DFT results

| Compound | Space group | Functional | Remark | Result | observed |
|---|---|---|---|---|---|
| Y3BO6 (yttrium oxyborate) | Cmc21 | r²SCAN | - | theoretical lowest direct bandgap 5.01 eV | - |
| C13H11NSSe | P-1 | HSE | - | theoretical lowest direct bandgap 3.05 eV; theoretical band gap with SOC 3.02 eV | - |
| LaAlO3 | P-1 | HSE | - | theoretical lowest direct bandgap 6.06 eV; theoretical band gap with SOC 6.01 eV | LaAlO3 (R-3c): band gap = 5.6 eV (single crystal, optical measurement); LaAlO3 (perovskite, R-3c): band gap = 5.6 eV |
| vacancy-ordered double perovskite rubidium hafnium chloride | Fm-3m | r²SCAN+rVV10 | - | theoretical lowest direct bandgap 4.48 eV; theoretical band gap with SOC 4.38 eV | - |
| Bi13O20 | I23 | HSE | - | theoretical lowest direct bandgap 2.27 eV; theoretical band gap with SOC 1.49 eV | - |
| ScCeNa2Se4 | P2/m | HSE | - | theoretical lowest direct bandgap 2.45 eV | - |
| VSnInF6 | P1 | HSE | - | theoretical lowest direct bandgap 3.08 eV; theoretical band gap with SOC 3.00 eV | - |
| BiI3 (bismuth iodide) | P-31m | HSE | - | theoretical lowest direct bandgap 2.88 eV; theoretical band gap with SOC 1.53 eV; theoretical min. direct gap (incl. SOC) 1.53 eV | BiI3 (R-3): smallest direct gap = 1.96 eV (single crystal, spectroscopic ellipsometry), band gap = 1.67 eV |
| Sc3YS6 | P21/m | HSE | - | theoretical lowest direct bandgap 1.56 eV; theoretical band gap with SOC 1.56 eV | - |
| Cs3TcH8 | I-42m | HSE | - | theoretical lowest direct bandgap 3.17 eV; theoretical band gap with SOC 3.18 eV | - |
| K2Dy2PaS6 | C2/m | HSE | 4f levels left out | theoretical lowest direct bandgap 1.95 eV | - |
| Fe2V4O13 (iron tetrapolyvanadate) | P21/c | HSE | - | theoretical lowest direct bandgap 3.62 eV | - |
| K2BiNpS4 | P2/m | HSE | - | theoretical lowest direct bandgap 1.77 eV | - |
| KZn4B3O9 | P2/c | HSE | - | theoretical lowest direct bandgap 4.78 eV; theoretical band gap with SOC 4.75 eV | - |
| PaLiK2S4 | P2/m | HSE | - | theoretical lowest direct bandgap 2.91 eV; theoretical band gap with SOC 2.68 eV; theoretical min. direct gap (incl. SOC) 2.70 eV | - |
| krauskopfite (BaSi2O4(OH)2·2H2O) | - | HSE | - | theoretical lowest direct bandgap 7.02 eV; theoretical band gap with SOC 7.02 eV | - |
| PmH2Br | P-3m1 | r²SCAN+rVV10 | 4f levels left out | theoretical lowest direct bandgap 2.25 eV | - |
| CsRbZnBr4 | P21/m | HSE | - | theoretical lowest direct bandgap 5.00 eV; theoretical band gap with SOC 4.92 eV | - |
| Tl6PoO12 | R-3 | HSE | - | theoretical lowest direct bandgap 0.34 eV; theoretical band gap with SOC 0.35 eV; theoretical min. direct gap (incl. SOC) 0.35 eV | - |
| LaSiBO5 | P3121 | HSE | - | theoretical lowest direct bandgap 7.10 eV; theoretical band gap with SOC 7.05 eV | - |
| Lu6UO12 | R-3 | r²SCAN | - | theoretical lowest direct bandgap 1.88 eV; theoretical band gap with SOC 1.66 eV | - |
| Cu4Tm2Rb3Br13 | Pn-3 | HSE | 4f levels left out | theoretical lowest direct bandgap 3.75 eV | - |
| AgCuHgGeS4 | I-4 | HSE | - | theoretical lowest direct bandgap 1.04 eV; theoretical band gap with SOC 1.03 eV; theoretical min. direct gap (incl. SOC) 1.03 eV | - |
| MoVLiO6 | Cm | HSE | - | theoretical lowest direct bandgap 4.21 eV; theoretical band gap with SOC 4.16 eV | - |